First-principles data

DFT-r2SCAN predicts that NpPt (No. 63) has a formation enthalpy of -1.07 eV/atom.
r2SCAN+rVV10 gives the (210) surface of zinc-blende GaP (F-43m) an ionisation potential (IP) with the slab's exchange-correlation functional of 5.60 eV and an electron affinity calculated with the slab's functional of 3.82 eV. Measurements on GaP (F-43m) find an ionisation energy of 5.86 eV and an electron affinity of 4 eV (300 K).
DFT-r2SCAN predicts that BiICl2 (C2/m) has an effective hole mass mh* along the direction of largest mass of 1.66 m0, a VB1–VB2 splitting at the VBM of 0.32 eV, a minimum CB to CB+1 separation ΔE_min around the CBM of 0.37 eV and a smallest energy separation to the next band among states near the valence band maximum of 0.02 eV.
DFT-r2SCAN predicts that the (001) surface of brannerite-type MgV2O6 (C2/m) has a surface energy of 0.52 J/m2.
DFT-r2SCAN predicts that the H_{i} defect in Ni6InSb (No. 187) has a binding energy for single-H insertion of 0.23 eV, a volume change on inserting one H atom of 1.9 Å³ and a ΔM_tot of the cell on adding one H atom of 0.00 μ_B.
DFT-r2SCAN gives PrIrGe2 (No. 71) (remark: 4f moments left out) a magnetic moment of 0.00 μB per atom.
r2SCAN+rVV10 predicts that a (0001) slab of Ba2SbH (No. 166) has an E_vac − E_VBM of 2.72 eV.
DFT-r2SCAN predicts that beta-BaZrF6 has a V/N of 15.0 Å3/atom. When it is measured, the volume is 15.02 Å³/atom (293 K, diffraction).
r2SCAN (Freysoldt) predicts that O on a fourfold site next to Ti and Mg in Y2O3 at a relative chemical potential Δμ(O) of −4 eV has an optical depth of the first trapped electron of 1.97 eV.
r2SCAN+rVV10 gives MnBrCl (No. 10) a formation enthalpy of -1.44 eV/atom.
PBE gives NbC on nitride planes Al·Al·Al·Al·Al·Al·Al·Al·Al·Al·Al·Al·Al on GaN at −2% strain, Al in channel plane 6 (remark: planes in order from the GaN) a sheet carrier density of 16.3 10¹²/cm², a mean barrier height ⟨ΦB⟩ of 1.88 eV, a buckling height of the least buckled nitride plane of 0.61 Å, a 2D electron gas depth of 16.0 Å and a subband spacing of 0.212 eV.
DFT-r2SCAN predicts that the H_{i} defect in Hf2WB6 (No. 166) has a binding energy for single-H insertion of -2.19 eV, a volume change on inserting one H atom of 4.8 Å³ and a ΔM_tot of the cell on adding one H atom of 0.00 μ_B.
r2SCAN+rVV10 gives the (100) surface of Y3Co2 (Pnnm) a surface energy of 1.37 J/m2.
DFT-r2SCAN predicts that Mg2Ga (No. 139) has a density of 3.26 g/cm3, a decomposition energy (negative if stable) of 80 meV/atom, a cohesive energy (E_coh) of 2.16 eV/atom and a D(EF) of 0.29 per eV per atom. In experiments on Mg2Ga (P-62c), the density is 3.25 g/cm³ (single crystal, X-ray density).
r2SCAN predicts that beryllium-doped InAs containing 47 mol% GaAs, with a dopant concentration of 10^19.2 cm⁻³, after growth in 10^−1 bar of hydrogen at 500 °C and anion share 0.8 followed by annealing at 400 °C has a log10 of the free hole concentration p in cm⁻³ of 19.20, an acceptor level above the valence band maximum of 0.0173 eV, a log₁₀ of the concentration of compensating charges in cm⁻³ of 13.14, a log10 concentration at the solubility limit (at./cm³) of 19.17 and a supersaturation of the dopant of 0.00849 eV.
HSE06 defect energies with mass action gives WS2, doped with 10^18.35 cm⁻³ Ta, grown at 700 °C with anion share 0.1 (remark: in holes, at the solubility limit) a log10 of the maximum achievable doping in cm⁻³ of 20.19.
DFT-HSE06 predicts that Sr(OH)2 (Pnma) has a calculated energy band gap of 6.00 eV.
r2SCAN+rVV10 predicts that CaYCuBr6 (No. 5) has a magnetic moment of 0.00 μB per atom.
DFT-r2SCAN predicts that CaAgSF (No. 73) has a calculated energy band gap of 2.65 eV.
DFT-r2SCAN predicts that NaTaO2 (No. 194) has a magnetic moment of 0.00 μB per atom.
DFT-PBEsol gives ⅔ H + ⅓ SH on Si(111) at −1.9% strain an energy change upon grafting of -0.149 eV per site.
DFT-r2SCAN predicts that SrCa3O4 (No. 65) has a STH binding energy of 0.31 eV and a self-trapped hole (STH) level above Ev of 1.09 eV.
DFT-r2SCAN predicts that T2-MgAl2C2 has a density of 2.98 g/cm3, a decomposition energy (negative if stable) of -35 meV/atom and a cohesive energy (E_coh) of 5.01 eV/atom.
DFT-r2SCAN gives ZrTa4B10 (No. 191) a formation enthalpy of -0.76 eV/atom.